BaCO₃ (barium carbonate) (R3m, #160), -1% biaxial strain in the (0001) plane | HSE | atomic volume: 15.2 Å^3/atom; vs experimental value: unstrained BaCO3 (Pnma): volume = 15.23 Å³/atom (diffraction)
α-AgGaO2 (R-3m), -1% uniaxial strain along [0001] | DFT-LDA | atomic volume: 11.7 Å^3/atom; vs experimental value: unstrained AgGaO2 (Pna21): volume = 13.59 Å³/atom (293 K, diffraction)
NbReMo₂Se₈ (Pmm2, #25), -1.5% biaxial strain in the (010) plane | r2SCAN+rVV10 (remark: without LO-TO splitting) | ω_max(Γ): 340 1/cm
InAl₂P₃ (P3m1, #156) | r²SCAN | cell length a: 3.967 Å | lattice parameter c: 9.741 Å | mass per unit volume: 3.273 g/cm3 | mean nearest-neighbour distance: 2.391 Å | shortest center-to-vertex distance in the P coordination polyhedron: 2.351 Å | longest P–X distance (X = first-shell neighbor): 2.553 Å
ordered GeS₀.₂Se₀.₄Te₀.₄ (R3m, #160) | DFT-LDA | calculated bandgap: 0.22 eV
Sn₂Bi₂Te₅ (P3̄m1, #164) | r2SCAN+rVV10 | mass per unit volume: 7.104 g/cm3 | mean nearest-neighbour distance: 3.108 Å | cell length a: 4.427 Å | lattice parameter c: 17.81 Å | mean bond length between the Bi site and its 6 nearest neighbours: 3.169 Å; vs experimental value: a = 4.415, c = 17.635 Å (powder X-ray diffraction)
K₂CdGeS₄ (C2, #5) | GGA-PBEsol | lowest zone-center optical phonon frequency (negative if imaginary): 55.78 1/cm | average high-frequency dielectric constant: 4.682 | polarization-averaged long-wavelength refractive index: 2.164
LiZn₂GaO₄ (I4̄2m, #121), on the lattice of LiZn2AlO4 | HSE | calculated Eg (direct): 3.664 eV
HfZnNiAl (P63mc) | AM05 | DOS near EF (about ±0.2 eV): 0.344 states/eV per atom
γ′-TaCo₃ | DFT-LDA | atomic volume: 11.3 Å^3/atom; vs experimental value: volume = 12.36 Å³/atom (diffraction)
SrZn2 (I41/amd) | PET-MAD-S 1.6 (machine-learned potential) | atomic volume: 25.0 Å^3/atom; vs experimental value: SrZn2 (Imma): volume = 24.28 Å³/atom (diffraction)
antifluorite lithium sulfide | GGA-PBEsol (remark: without LO-TO splitting) | ω_max(Γ): 385 1/cm; vs experimental value: highest zone-centre phonon = 373 cm⁻¹ (powder, Raman spectroscopy)
TiTaZrAl5 (P4/mmm) | r²SCAN | phonon-limited basal-plane resistivity at 300 K: 14.88 μΩ cm | phonon-induced electrical resistivity in the c direction at 300 K: 31.61 μΩ cm | electron-phonon coupling constant λ: 0.201 | conduction-electron mean free path at 300 K: 11.32 nm
PbCdSn₂Te₄ (C2/m, #12) | PET-OMat-S (machine-learned potential) | atomic volume: 32.5 Å^3/atom
Al5As2P3 (R3m), -1.5% biaxial strain in the (0001) plane | r²SCAN | calculated Eg (direct): 2.589 eV
TiCoSi (P6̄2m, #189) | M11-L (remark: doubtful: the average over energy may be far from the value at the Fermi level itself, and can even change the other way) | DOS near EF (about ±0.2 eV): 0.580 states/eV per atom